Computed values

HSE06 run on Ga2AlAs3 (space group P3m1, #156) finished: computed band gap = 1.68 eV
HLE16 run on c-BAs finished: computed band gap = 1.90 eV [measured: band gap 1.82 eV (zincblende)]
HISS run on Fe2CoPtNi2 (space group P4mm, #99), -0.8% biaxial strain in the (110) plane (remark: doubtful: it relaxed to a cell whose proportions differ from the given one's by over 8%) finished: computed band gap = 0.00 eV
PBEsol run on Sr2CdBi2 (space group Cmc2_1, #36) (remark: doubtful: the gap is so narrow that the bands may be crossed or inverted) finished: computed band gap = 0.05 eV
r2SCAN run on Heusler Co2MnGa, -0.8% uniaxial strain along [110] finished: computed band gap = 0.00 eV [measured: unstrained Co2MnGa (Fm-3m): band gap 0 eV (a metal, no gap)]
HSE06 run on AgGa (space group P-6m2, #187) finished: computed band gap = 0.00 eV
HSE06 run on In3Al2NAs4 (space group R3m, #160) finished: computed band gap = 0.00 eV
HSE06 run on Mo4N3 (space group R-3m, #166) finished: computed band gap = 0.00 eV